| Compound | Space group | Case | Theory | Volume per atom [Å^3/atom] | experimental value |
|---|---|---|---|---|---|
| Zr3ReAl3Si2 | P-62m, no. 189 | - | BLYP | 18.2 | - |
| Ti | Fm-3m, no. 225 | - | SevenNet-l3i5 (machine-learned potential) | 17.3 | Ti (P63/mmc): volume = 17.66 Å³/atom (diffraction) |
| Zn4GaAlO7 | P63/mmc, no. 194 | - | MACE-MPA-0 (machine-learned potential) | 11.4 | - |
| chalcopyrite AgGaS2 | I-42d | +1.6% biaxial strain in the (110) plane | DFT-r2SCAN | 21.9 | unstrained AgGaS2 (I-42d): volume = 21.30 Å³/atom (diffraction) |
| Cs2KInH4 | Cm, no. 8 | - | DFT-r2SCAN | 26.6 | - |
| Mo2IrAg2Pt3 | Pmm2, no. 25 | -2% uniaxial deformation along [001] | DFT-r2SCAN | 15.3 | - |
| C3Se8 | P-1 | - | rVV10 | 23.8 | - |
| Hg2MgTe3 | P-3m1, no. 164 | - | BEEF-vdW | 29.7 | - |
| Cu2SiSe3 | Cm, no. 8 | - | DFT-r2SCAN | 20.7 | - |
| ordered Sr0.5Ca0.5MgZnGe2 | C222, no. 21 | -2% uniaxial deformation along [001] | DFT-r2SCAN | 20.9 | - |
| Tl2Te5 | C2/c | - | rVV10 | 36.7 | - |
| LaPd2GeSb | P4/nmm, no. 129 | - | vdW-DF3-opt1 | 20.8 | - |